Calculations on Y2HfTi3Ir4 [C222] with OFR2 yield a volume per atom of 19.5 A^3/atom.

Calculations on AuC2N3 [Cmcm] (+2.4% (001) biaxial strain) with evGW@r²SCAN yield a theoretical electronic band gap of 4.96 eV.

With SevenNet-0 (machine-learned potential), we obtain for AlAuLa [P-62m] a volume per atom of 23.7 A^3/atom.

With MACE-MPA-0 (machine-learned potential), we obtain for AgPt5 [P4/mmm] a volume per atom of 16.0 A^3/atom.

Calculations on Gd5O12ScTe [P1] with HISS yield a net magnetization of 1.84 μB/atom.

With PBEsol, we obtain for Nb2W5 [R-3m] (+0.5% (0001) biaxial strain) a lowest zone-center optical phonon frequency (negative if imaginary) of 140.3 cm-1.

Calculations on indium niobate [Pnc2] with PET-OMat-S (machine-learned potential) yield a volume per atom of 12.7 A^3/atom. In experiments on InNbO4 (P2/c), the volume is 11.96 Å³/atom (diffraction).

With HSE06, we obtain for Al3Ga2InSb6 [P3m1] (under 4 GPa pressure) a (V − V0)/V0 of -6.327 %.

With PBEsol, we obtain for MgNSr2Zn [P4/mmm] a ρλ perpendicular to the c-axis of 17.90 10⁻¹⁶ Ω m², a ρ0 × λ (∥ c) of 19.55 10⁻¹⁶ Ω m², a VRH Poisson's ratio of 0.248, a longitudinal wave speed cL in a polycrystal of 4.574 km s⁻¹, an isotropic aggregate VS of 2.647 km s⁻¹ and a ΘD (elastic) of 306.1 K.

Calculations on cubic perovskite cesium magnesium chloride [Pm-3m] with MS-PBEl (remark: doubtful) yield a hole eff. mass (directional harmonic avg.) of 1.481 m0.

Calculations on Pb6SSeTe4 [C2/m] with HISS yield a theoretical electronic band gap of 1.11 eV.

With OFR2, we obtain for CSn5 [I-4m2] a density of states N(E) averaged over approximately EF ± 0.2 eV of 0.327 states/eV per atom.

Calculations on Be6OS5 [P31m] (-0.8% (0001) biaxial strain) with r²SCAN+D3(BJ) yield a lowest zone-center optical phonon frequency (negative if imaginary) of 182.1 cm-1, an average high-frequency dielectric constant of 4.925, a long-wavelength refractive index n∞ averaged over polarisation directions of 2.219 and an optical birefringence (extraordinary minus ordinary) of 0.021.

Calculations on Sr5Se4Te [Immm] (+2.4% uniaxial strain along [001]) with BEEF-vdW yield a volume per atom of 33.7 A^3/atom.

With r2SCAN, we obtain for magnesium cyanamide [R-3m] (+0.5% (11-20) biaxial strain) a volume per atom of 10.9 A^3/atom.

With LDA, we obtain for AgAlCCl4O [P-1] (remark: doubtful) a hole eff. mass (directional harmonic avg.) of 3.097 m0.